Compound & Space group & Case & Functional & Remark & Result & experimental value \\
\hline
HfNW$_{2}$ & Cmmm & - & BLYP & - & DOS near E$_{F}$ (about ±0.2 eV) 0.719 states/eV per atom; mean Fermi velocity ⟨v$_{F}$⟩ 3.501 10⁵ m/s & - \\
CrHf$_{4}$ & I4/m & - & PET-OMat-S (machine-learned potential) & - & heat of formation 0.09 eV/atom & - \\
silver orthoarsenate & P$\bar{4}$3n & - & M06-SX & - & theoretical E$_{g}$ (direct) 1.685 eV & band gap 1.6 eV (powder) \\
N$_{2}$TaW & Pmn2$_{1}$ & - & PET-MAD-S 1.6 (machine-learned potential) & - & atomic volume 12.4 A^3/atom & - \\
InAu2Sb & Pm & - & vdW-DF3-opt1 & - & DOS near E$_{F}$ (about ±0.2 eV) 0.402 states/eV per atom; mean Fermi velocity ⟨v$_{F}$⟩ 8.939 10⁵ m/s & - \\
S$_{2}$Se$_{4}$Sn$_{2}$Ti & P$\bar{3}$m1 & ε$_{biax}$ = +3% in the (0001) plane & PBEsol+DMFT & - & largest local d moment surviving at long times in the paramagnet 0.044 Bohr magnetons; max. d-shell μ$_{inst}$ 1.399 Bohr magnetons & - \\
AlB$_{2}$Ga$_{2}$N$_{5}$ & R3m & - & HISS & - & electron effective mass 0.40 m_0 & - \\
Ba$_{2}$BiO$_{6}$Os & R$\bar{3}$ & under 6 GPa pressure & DFT (r2SCAN) & not the ground state & theoretical band gap E$_{g}$ 1.02 eV & - \\
CGe$_{3}$ & R$\bar{3}$m & - & GFN1-xTB (tight binding) & without LO-TO splitting & ω$_{max}$(Γ) 545 1/cm & - \\
half-Heusler CoGeV & - & - & LDA (VWN) & doubtful & reciprocal of the direction-averaged inverse hole effective mass 0.760 m_0 & - \\
ClSbSe & C2/m & ε$_{biax}$ = +2% in the (100) plane & rVV10 & without LO-TO splitting & ω$_{max}$(Γ) 207 1/cm & - \\
AgLaTe$_{2}$ & R$\bar{3}$m & - & optB88-vdW & - & atomic volume 31.4 A^3/atom & - \\
KHgF & P4/nmm & - & B3PW91 & - & theoretical band gap E$_{g}$ 2.28 eV & - \\
CuMgPtTi & F$\bar{4}$3m & lattice parameters set to MgTiPtPd values & WC & - & theoretical band gap E$_{g}$ 0.00 eV & - \\
2H-CrS2 & P63/mmc & +5.4% shear strain between [11-20] and [0001] & r²SCANh & - & theoretical E$_{g}$ (direct) 1.561 eV & - \\
titanium(IV) sulfide & P2$_{1}$/c & - & DFT (r2SCAN) & - & min. optical phonon freq. at Γ (imag. as negative) 78.26 1/cm & - \\
CuO$_{6}$Sc$_{3}$ & P$\bar{1}$ & +3% biaxial strain parallel to (010), zero out-of-plane strain & DFT (r2SCAN) & - & theoretical band gap E$_{g}$ 0.86 eV & - \\
H2GaCl5 & P1 & - & PBEsol+D3(BJ) & - & heat of formation -0.91 eV/atom & - \\
GaOSc$_{3}$ & Pm$\bar{3}$m & - & SevenNet-l3i5 (machine-learned potential) & without LO-TO splitting & ω$_{max}$(Γ) 370 1/cm & - \\
H$_{6}$HfK$_{2}$ & P$\bar{6}$2m & ε$_{biax}$ = +0.5% in the (0001) plane & TM & - & theoretical band gap E$_{g}$ 3.96 eV & - \\
Hf$_{2}$PtTi$_{3}$ & R$\bar{3}$m & - & DFT (r2SCAN) & - & heat of formation -0.48 eV/atom & - \\
Ga$_{2}$Se$_{5}$ & I4/m & - & DFT (r2SCAN) & - & unit-cell parameter a 7.415 Å; c-axis length 6.453 Å; ρ 5.002 g/cm^3; mean distance to the closest neighbouring atom 2.468 Å; mean Ga–neighbor distance (4 nearest neighbors) 2.434 Å & - \\
Hg$_{3}$Se$_{2}$Te$_{3}$Zn$_{2}$ & R3m & - & TM & doubtful: it includes the strain energy of another functional's geometry & heat of formation -0.19 eV/atom & - \\
AuGa$_{2}$Ti & P4/mmm & - & MACE-MPA-0 (machine-learned potential) & - & min. optical phonon freq. at Γ (imag. as negative) 77.23 1/cm & - \\